## rhombohedral ScGaO<sub>3</sub> [R3c], -3% uniaxial strain along [0001]
PBE results
calculated E<sub>gap</sub>: 4.05 eV

## hexagonal K<sub>5</sub>AgSe<sub>3</sub> [P-62m], +1.5% biaxial strain in the (0001) plane, other dimensions held
HSE06@PBE results
calculated E<sub>gap</sub>: 1.87 eV

## double perovskite K<sub>2</sub>AgSbCl<sub>6</sub>
AM05 results
calculated E<sub>gap</sub>: 1.18 eV

## trigonal Al<sub>3</sub>P<sub>2</sub>As [P3m1], +1.5% uniaxial strain along [0001]
PBE0 results
calculated E<sub>gap</sub>: 2.70 eV

## Ag5PS4Cl2 [Amm2], +2.25% shear strain between [001] and [100]
PBE results
calculated E<sub>gap</sub>: 1.47 eV
expt.: unstrained Ag5PS4Cl2 (Amm2): band gap 2.71 eV (powder, UV-vis-NIR diffuse reflectance)

## tetragonal NaInTe<sub>2</sub> [I4/mcm], at 1 GPa
PBEsol+D3(BJ) results
calculated E<sub>gap</sub>: 0.59 eV

## CaSc2Si2O8 [P-3c1], -0.8% biaxial strain in the (0001) plane
HSE06 results
calculated E<sub>gap</sub>: 6.37 eV

## triclinic nickel(II) metavanadate
PBEsol0 results
calculated E<sub>gap</sub>: 3.51 eV